formula & space group & system & functional & calculated electronic band gap [eV] & observed \\
\hline
AlGa2InSb4 & R3m & - & PBE0+D3(BJ) & 0.95 & - \\
Mg4YSr & P6_3mc & - & DFT-PBEsol & 0.00 & - \\
SnOHCl & Pmm2 & - & DFT (LDA) & 1.11 & - \\
Nb5B6 & Cmmm & - & DFT-r2SCAN & 0.00 & - \\
cubic TiSrO3 & - & - & GW (G0W0@PBEsol) & 3.29 & band gap = 3.2 eV (bulk) \\
AlGa4InN6 & Cm & +2% biaxial strain in the (010) plane & DFT-PBEsol & 1.22 & - \\
Sb2Se2Te & R-3m & +1% biaxial strain in the (0001) plane & DFT-HSE06 & 0.38 & - \\
Nb2O5 & P2/m & -3% uniaxial strain along [010], other dimensions held & DFT-PBEsol & 1.89 & unstrained Nb2O5 (monoclinic, P2/m): band gap = 3.1 eV (powder, diffuse reflectance spectroscopy) \\
cubic Ag2O & Pn-3m & -0.5% biaxial strain in the (001) plane & DFT-HSE06 & 1.23 & unstrained Ag2O (Pn-3m): band gap = 1.46 eV \\
BaSi6N8 & Imm2 & +1.8% shear strain between [001] and [010] & GLLB-SC & 5.69 & - \\
GaInCu2O4 & P-3m1 & +1.5% uniaxial strain along [0001] & HSE06+D3(BJ) & 1.78 & - \\
GaAl3P4 & Cm & +3.6% uniaxial strain along [010], other dimensions held & DFT-PBEsol & 1.31 & - \\